In experiments on ScRh (Pm-3m), the formation enthalpy is -189 kJ/mol. With HSE06, we obtain for CsCl-type ScRh a formation energy of -1.24 eV/atom.

When TbFeO3 (Pnma) is measured, the electronic permittivity is 4.79 (orthorhombic perovskite, single crystal, along b, 300 K, infrared reflectivity fit). Calculations on TbFeO3 in Pnma (on the r2SCAN+U structure) with HSE06 (remark: on the structure from r²SCAN+U) yield an electronic permittivity of 5.00.

Calculations on Na2SO4-V (single point on the r2SCAN geometry) with r2SCAN with independent particles and G0W0's gap, where absorption reaches 1 per μm yield a computed optical gap of 10.37 eV.

Calculations on orthorhombic molybdenum bromide MoBr3 in Pmmn with HSE06 yield a spin moment of Mo of 2.06 μB.

In the lab, Cs2CdSn3Se8 (P212121) shows a band gap of 2.16 eV (orthorhombic). Calculations on orthorhombic cesium cadmium tin selenide Cs2CdSn3Se8 in P2_12_12_1 with revPBE+D3 yield a computed band gap of 1.10 eV.

With MS2, we obtain for MAX-phase Cr2AlC an elastic constant C33 of 336 GPa, an elastic constant C44 of 132 GPa and an elastic constant C66 of 140 GPa.

With PBE0, we obtain for monoclinic potassium tin sulfide K2Sn2S5 in C2/c a volume of 27.1 Å³/atom.

Measurements on NiO (Fm-3m) find a = 4.17 Å (rock-salt, paramagnetic phase, approximate). With revTPSS, we obtain for bunsenite (NiO) a lattice constant a of 4.156 Å.

Experiment gives YRh2 (Fd-3m) a volume of 17.29 Å³/atom (diffraction). With revPBE, we obtain for cubic Y-Rh compound YRh2 in Fd-3m a volume of 18.2 Å³/atom.

Calculations on monoclinic LaVI5O16 in P2_1/c with PBEsol yield a computed band gap of 0.57 eV.

Calculations on monoclinic Tl2BiP2S7 in C2/c with PBE yield a lattice constant a of 23.722 Å, a lattice constant b of 6.813 Å, a lattice constant c of 19.382 Å and a cell angle β of 119.78 degrees.

When Ca2Ge (Pnma) is measured, a = 7.734, b = 4.834, c = 9.069 Å (diffraction, on the paper's own axes). Calculations on Ca2Ge in Pnma with r2SCAN+rVV10 yield a lattice constant a of 7.604 Å, a lattice constant b of 4.819 Å and a lattice constant c of 8.983 Å.

With RPBE, we obtain for BiTeI in P3m1 (remark: it relaxed far from the starting structure; the highest of several in any direction) a LO phonon at Γ of 142 cm⁻¹.

With LDA, we obtain for zircon-type ScPO4 in I41/amd (remark: the highest polar mode's) a TO phonon at Γ of 1077 cm⁻¹.

In experiments on CaWO4 (I41/a), the formation enthalpy is -387 kcal/mol (298 K). Calculations on tetragonal calcium tungsten oxide CaWO4 in I4_1/a with r2SCAN yield a formation energy of -2.88 eV/atom.

When Hf2SnC (P63/mmc) is measured, the bulk modulus is 169 GPa (MAX phase). With PBE+D3, we obtain for Hf2SnC MAX phase in P6_3/mmc a bulk modulus of 148 GPa.

With HSE06, we obtain for orthorhombic Na3VB6O13 in P2_12_12_1 (single point on the r2SCAN geometry) (remark: it relaxed far from the starting structure) a computed least direct gap of 5.17 eV.

Experimentally, LaPO4 (P21/c) has a static permittivity of 11.1 (ceramic, microwave frequency). Calculations on monoclinic LaPO4 in P2_1/c with LDA yield a static dielectric constant of 12.0.

Calculations on PtSe2 in P-3m1 with HSEsol (remark: the highest of several in any direction) yield a LO phonon at Γ of 245 cm⁻¹.

With r2SCAN0, we obtain for orthorhombic Rb(H2SeO3)(HSeO3) in P2_12_12_1 a formation energy of -1.08 eV/atom.

Calculations on orthorhombic LaGaO3 in Pnma with vdW-DF3-opt2 yield a formation energy of -2.89 eV/atom.

When CaAl4O7 (C2/c) is measured, the volume is 12.42 Å³/atom (295 K, diffraction). With HSEsol, we obtain for grossite (CaAl4O7) a volume of 12.2 Å³/atom.

In experiments on LuH2 (Fm-3m), a = 5.033 Å (fluorite type). With PBEsol, we obtain for fluorite-type LuH2 in Fm-3m a lattice constant a of 4.957 Å.

In experiments on BaH2 (Pnma), a = 6.782, b = 4.16, c = 7.843 Å (orthorhombic cotunnite-type, 298 K, Pnma setting, neutron powder diffraction, on the paper's own axes). Calculations on orthorhombic barium hydride BaH2 in Pnma with revTPSS yield a lattice constant a of 6.740 Å, a lattice constant b of 4.154 Å and a lattice constant c of 7.805 Å.

Calculations on rhombohedral Li-Al compound Li3Al2 in R-3m with PBE yield a formation energy of -0.19 eV/atom.

Experiment gives NbC (Fm-3m) a volume of 11.16 Å³/atom (diffraction). Calculations on rock-salt NbC with LDA yield a volume of 10.8 Å³/atom.

With HSE06, we obtain for thenardite-type Cd2SiO4 a computed band gap of 3.22 eV.

As measured, WOCl4 (I4) has a formation enthalpy of -671.1 kJ/mol, or -1.159 eV/atom (298.15 K). Calculations on tetragonal WOCl4 in I4 with BEEF-vdW yield a formation energy of -1.32 eV/atom.

Calculations on monoclinic sodium cadmium tin sulfide Na2CdSnS4 in C2 with AM05 yield a computed least direct gap of 2.02 eV.

Experiment gives AgAuTe4 (P2/c) a bulk modulus of 41.1 GPa (low-pressure monoclinic P2/c, single crystal, 300 K, high-pressure XRD). With RPBE, we obtain for sylvanite (AgAuTe4) a bulk modulus of 17 GPa.

Measurements on FeBr2 (P-3m1) find an ordered moment of 3.9 μB (for Fe). Calculations on trigonal iron bromide FeBr2 in P-3m1 with r2SCAN+U+rVV10 yield a spin moment of Fe of 3.64 μB.

In experiments on VCl2 (P-3m1), a = 3.6, c = 5.84 Å (CdI2 type, 298 K). Calculations on 1T-VCl2 with RPBE (remark: it relaxed far from the starting structure) yield a lattice constant a of 3.633 Å and a lattice constant c of 7.293 Å.